First-principles data

According to r²SCAN, defect chalcopyrite manganese gallium selenide has a slope of E_g versus pressure of 56.9 meV/GPa, a calculated bandgap volume deformation potential α_V of -2.21 eV, a calculated volume deformation potential of the minimum direct band gap of -2.71 eV, a logarithmic volume derivative of the magnetic moment of 0.06 and a bulk modulus under hydrostatic loading of 38.8 GPa. Experimentally, it has a bulk modulus of 44 GPa (low-pressure tetragonal phase, high-pressure X-ray diffraction).